## Cu7Cr8SnO32 in P-1
r2SCAN+U results
calculated VBM–CBM gap: 0.00 eV

## IrSbS in Pca21
hybrid DFT (HSE06) results
calculated VBM–CBM gap: 1.82 eV

## (NH4)2Mg3(SO4)3(OH)2·2H2O in Cmc21
hybrid DFT (HSE06) results
calculated VBM–CBM gap: 7.23 eV

## L21 Ru2FeSi
DFT (r2SCAN) results
calculated VBM–CBM gap: 0.00 eV

## NiGa15Si16O48 in P31m
hybrid DFT (HSE06) results
calculated VBM–CBM gap: 1.99 eV

## TaNiAs in Pnma
DFT (r2SCAN) results
calculated VBM–CBM gap: 0.00 eV

## SrZn7O8 in P3m1
hybrid DFT (HSE06) results
calculated VBM–CBM gap: 2.69 eV

## Hg16Cd15AuO16Se16 in P1
DFT (r2SCAN) results
calculated VBM–CBM gap: 0.00 eV

## Pt9Zn2Sb in P4/mmm
DFT (r2SCAN) results
calculated VBM–CBM gap: 0.00 eV

## orthorhombic Ca2Ge
hybrid DFT (HSE06) results
calculated VBM–CBM gap: 0.74 eV

## YMoO3 in Pnma
hybrid DFT (HSE06) results
calculated VBM–CBM gap: 2.67 eV

## Ca5Ta4O15 in P-3c1
hybrid DFT (HSE06) results
calculated VBM–CBM gap: 4.94 eV

## Sr15Cu8InIr8O48 in P1
r2SCAN+U results
calculated VBM–CBM gap: 0.00 eV

## Pr3SbO7 in Cmcm
hybrid DFT (HSE06) results
remark: 4f levels left out
calculated VBM–CBM gap: 4.55 eV

## alpha-MnMoO4
r2SCANh results
calculated VBM–CBM gap: 3.10 eV

## Cu4TiSe4 in I-42m
hybrid DFT (HSE06) results
calculated VBM–CBM gap: 2.09 eV
observed: Cu4TiSe4 (cubic, sulvanite-related 2x2x2 superstructure, F-43c): band gap = 1.15 eV (film, spectroscopic ellipsometry)

## Cu2In2Te3S in C2
hybrid DFT (HSE06) results
calculated VBM–CBM gap: 0.99 eV

## Bi2O2Se in I4/mmm
hybrid DFT (HSE06) results
calculated VBM–CBM gap: 1.13 eV

## ilmenite-type MnSnO3
hybrid DFT (HSE06) results
calculated VBM–CBM gap: 2.54 eV

## MgInBr3 in Pnma
hybrid DFT (HSE06) results
calculated VBM–CBM gap: 2.66 eV

## ThNi4B in P6/mmm
DFT (r2SCAN) results
calculated VBM–CBM gap: 0.00 eV

## BaGeSi3O9 in Ama2
DFT (r2SCAN) results
calculated VBM–CBM gap: 4.64 eV

## Nb2BN in Cmcm
hybrid DFT (HSE06) results
calculated VBM–CBM gap: 0.00 eV

## Ga4PbSb2Te in I-42m
HSE06+D3 results
calculated VBM–CBM gap: 0.46 eV

## Na2Sb4O11 in R-3c
hybrid DFT (HSE06) results
calculated VBM–CBM gap: 2.84 eV

## K2MgSe2 in Ibam
hybrid DFT (HSE06) results
calculated VBM–CBM gap: 3.41 eV

## Ag2CdSiTeS3 in Cm
r2SCAN+rVV10 results
calculated VBM–CBM gap: 0.94 eV

## Ba3MnNb2O9 in P-3m1
hybrid DFT (HSE06) results
calculated VBM–CBM gap: 2.87 eV

## double perovskite Ba2YSbO6
hybrid DFT (HSE06) results
calculated VBM–CBM gap: 5.73 eV

## alpha-NaVO3 in C2/c
hybrid DFT (HSE06) results
calculated VBM–CBM gap: 4.87 eV
observed: band gap = 3.1 eV (powder, 295 K, diffuse reflectance)

## Gd2Mo4O15 in P-1
hybrid DFT (HSE06) results
calculated VBM–CBM gap: 3.81 eV

## GeW17Se36 in P-6m2
hybrid DFT (HSE06) results
calculated VBM–CBM gap: 0.43 eV